[DFT-LDA] PtZrS₂Se₂ (space group P3m1, #156): formation energy per atom = -0.98 eV/atom
[optB88-vdW] TlHg₂AgSe₂S₂ (space group Cm, #8): V/N = 28.2 Å³/atom
[DFT-LDA] Ti₂S₂SeTe (space group P3m1, #156): softest optical mode frequency at q = 0 (negative if unstable) = 38.39 cm-1
[DFT (r2SCAN)] Rb₂PdH₆ (rubidium palladium hydride) (space group Fm3̄m, #225), -0.8% axial strain in the [110] direction: strain energy Es = 0.068 meV per atom, uniaxial normal stress (compression negative) = -0.159 GPa
[TASK] Li3NbO4 (space group I4/mmm), at 3 GPa: theoretical direct gap Eg,dir = 2.066 eV
[MACE-MPA-0+D3(BJ) (machine-learned potential)] BiTeBr (bismuth tellurobromide) (space group P2₁/m, #11): V/N = 35.4 Å³/atom
[hybrid DFT (HSE06)] LaFe₂Ge₂ (lanthanum iron germanide) (space group I4/mmm, #139): electronic density of states near the Fermi level (within about 0.2 eV) = 0.318 states/eV per atom
[HSE06+D3(BJ)] MgTe (magnesium telluride) (space group R3̄m, #166), ε_biax = +1% in the (0001) plane, all other strains zero: theoretical direct gap Eg,dir = 2.786 eV [measured: unstrained MgTe (F-43m): band gap 3.67 eV (2 K)]
[DFT (r2SCAN)] Rb₂ThPbS₄ (rubidium thorium lead sulfide) (space group P2/m, #10): average distance between Rb and its 6 nearest neighbours = 3.376 Å
[PET-MAD-S 1.6 (machine-learned potential)] Hf₂WN₃ (hafnium tungsten nitride) (space group Immm, #71): V/N = 11.1 Å³/atom
[PET-MAD-S 1.6 (machine-learned potential)] ordered Mg₀.₂Hg₀.₈S (space group I4̄m2, #119): formation energy per atom = -0.51 eV/atom
[hybrid DFT (HSE06)] ordered Mg₀.₂Cd₀.₈Te (space group R3m, #160), +1.5% axial strain in the [11̄00] direction: mean transverse normal strain = -0.485 %
[r2SCAN+SOC] NbMoGe4 (space group C2/m): V/N = 15.6 Å³/atom
[hybrid DFT (HSE06)] half-Heusler IrTiAs, (001) biaxial strain, ε = -0.5%: theoretical band-gap energy = 1.58 eV
[DFT-LDA] intermetallic MgTaCu₄ (space group F4̄3m, #216): electronic density of states near the Fermi level (within about 0.2 eV) = 0.708 states/eV per atom
[DFT-LDA] intermetallic Ag₂Al₃ (space group I4/mmm, #139): electronic density of states near the Fermi level (within about 0.2 eV) = 0.260 states/eV per atom
[DFT-LDA] Sr₂Ag₂LiNaS₄ (space group Cm, #8): hole effective mass (harmonic mean over directions) = 0.498 m_e
[DFT (PBEsol)] GaIn3Sb3As (space group Pmm2): theoretical band-gap energy = 0.00 eV
[AM05] L12 TiPd3 (space group Pm-3m), +3% uniaxial strain along [111]: strain energy Es = 12.09 meV per atom, uniaxial normal stress (compression negative) = 8.742 GPa
[hybrid DFT (HSE06)] CsNaZn₂P₂ (cesium sodium zinc phosphide) (space group P4mm, #99): theoretical direct gap Eg,dir = 1.245 eV
[PET-OMat-S (machine-learned potential)] intermetallic AuNi₂Sn (space group P4/mmm, #123): formation energy per atom = -0.11 eV/atom
[DFT (PBEsol)] Au₄Ca₄As₃P (space group Fmm2, #42): polycrystalline longitudinal elastic wave velocity vl = 3.785 km s⁻¹, transverse elastic wave velocity in the polycrystal = 1.970 km s⁻¹, θD from elastic constants = 235.1 K
[OFR2] Sn3TeSeI2 (space group Cm): conduction-band effective mass = 0.59 m_e
[vdW-DF2] Hf₃N₄ (hafnium(IV) nitride) (space group C2/m, #12), (001) biaxial strain, ε = -1.5%: theoretical direct gap Eg,dir = 1.142 eV [measured: unstrained Hf3N4 (I-43d): band gap 1.8 eV (at an unstated temperature, by x-ray absorption and emission)]